{"formula": "Sc3In2N5", "sg": "I4/mmm", "xc": "DFT (LDA)", "remark": "doubtful: the gap is so narrow that the bands may be inverted", "mean electron mass [electron masses]": 0.27}
{"formula": "Ba2NF", "sg": "P-3m1", "xc": "HSE06@PBE", "theoretical smallest direct gap [eV]": 2.659}
{"formula": "manganese aluminum (MnAl)", "sg": "Pm-3m, No. 221", "case": "+1.5% shear, axes [110] and [001]", "xc": "DFT-PBEsol", "net moment [μB per atom]": 0.93}
{"formula": "ordered Hf0.5Zr0.5O2", "sg": "Pc, No. 7", "xc": "DFT-PBEsol", "theoretical smallest direct gap [eV]": 4.221}
{"formula": "ordered Sc0.5In0.5N", "sg": "Amm2, No. 38", "xc": "DFT-r2SCAN", "energy of formation [eV per atom]": -1.04}
{"formula": "alpha-nickel(II) sulfide", "sg": "P63/mmc, No. 194", "case": "+1% strain applied along the [1-100] axis", "measured": "unstrained NiS (R3m): highest zone-centre phonon 370 cm⁻¹ (Raman)", "xc": "SevenNet-l3i5 (machine-learned potential)", "remark": "without LO-TO splitting", "top optical phonon [cm⁻¹]": 299}
{"formula": "tin silicide (SnSi5)", "sg": "P3m1, No. 156", "xc": "HSE06@PBE", "theoretical smallest direct gap [eV]": 0.950}
{"formula": "sodium silver copper fluoride (NaAgCuF4)", "sg": "Pc, No. 7", "case": "+4.5% shear, axes [010] and [001]", "xc": "SevenNet-l3i5 (machine-learned potential)", "energy relative to the unstrained cell [meV/atom]": 1.077, "shear stress [GPa]": 0.570}
{"formula": "ordered Ge1.5Si1.5N4", "sg": "C2, No. 5", "xc": "DFT-PBE", "mean electron mass [electron masses]": 0.40}
{"formula": "bismuth ruthenium aluminum oxide (Bi2RuAlO6)", "sg": "Fm-3m, No. 225", "case": "under 4 GPa pressure", "xc": "DFT-PBEsol", "remark": "doubtful", "largest spin moment on one atom [μB]": 0.389}
{"formula": "manganese zirconium oxide (MnZrO3)", "sg": "R-3, No. 148", "xc": "DFT-HSE06", "theoretical band gap [eV]": 4.50}
{"formula": "silver copper nitride (AgCu2N)", "sg": "P4/mmm, No. 123", "xc": "PET-OMat-S (machine-learned potential)", "lowest optical phonon at the zone centre (negative if imaginary) [cm⁻¹]": 61.53}
{"formula": "wurtzite magnesium telluride", "case": "(0001)-plane biaxial strain: -1.5%", "xc": "DFT-PBE", "lowest optical phonon at the zone centre (negative if imaginary) [cm⁻¹]": 38.12}
{"formula": "tungsten tin selenide (WSnSe4)", "sg": "P-6m2, No. 187", "xc": "PBE+D3(BJ)", "energy of formation [eV per atom]": -0.22}
{"formula": "GaBP2", "sg": "R3m, No. 160", "xc": "DFT-PBE", "mean electron mass [electron masses]": 0.32}
{"formula": "yttrium platinum antimonide (YPtSb)", "sg": "F-43m, No. 216", "measured": "band gap 0.16 eV (high-temperature resistivity)", "xc": "GW (G₀W₀@PBE)", "theoretical band gap [eV]": 0.66}